compound; symmetry; experiment; method; result
Li4OI2; #139; -; DFT-PBEsol; "elastic modulus C33 22.00 GPa; elastic modulus C44 15.78 GPa; polycrystalline Poisson's ratio ν (Hill average) 0.214; longitudinal sound velocity vl (polycrystalline) 3.434 km s⁻¹; vt (polycrystal) 2.071 km s⁻¹; θD from elastic constants 260.7 K"
GeP; #160; GeP (C2/m): volume = 20.75 Å³/atom (90 K, diffraction); r2SCAN+rVV10; V/N 21.9 Å³/atom
YScIn2N4; I-4m2; -; SevenNet-l3i5 (machine-learned potential); formation energy -0.75 eV/atom
MgHgZnCdTe4; #8; -; AM05; formation energy -0.43 eV/atom
GaAl2NP2; #44; -; PET-OMAD-S+D3(BJ) (machine-learned potential); "min. optical phonon freq. at Γ (imag. as negative) 131.8 cm⁻¹; mean phonon thermal conductivity κph at a temperature of 300 K 28.02 W/m·K; average lattice thermal conductivity of the isotopically pure crystal at room temperature 28.58 W/m·K"
NbAsP; #129; -; PET-OMat-S (machine-learned potential); formation energy -0.54 eV/atom
TaTiW4Mo2; #115; -; DFT-PBEsol; B0 271 GPa
MgCu4Sn-type MgLaNi4; -; band gap = 0 eV (a metal, no gap); DFT-HSE06; theoretical E_gap 0.00 eV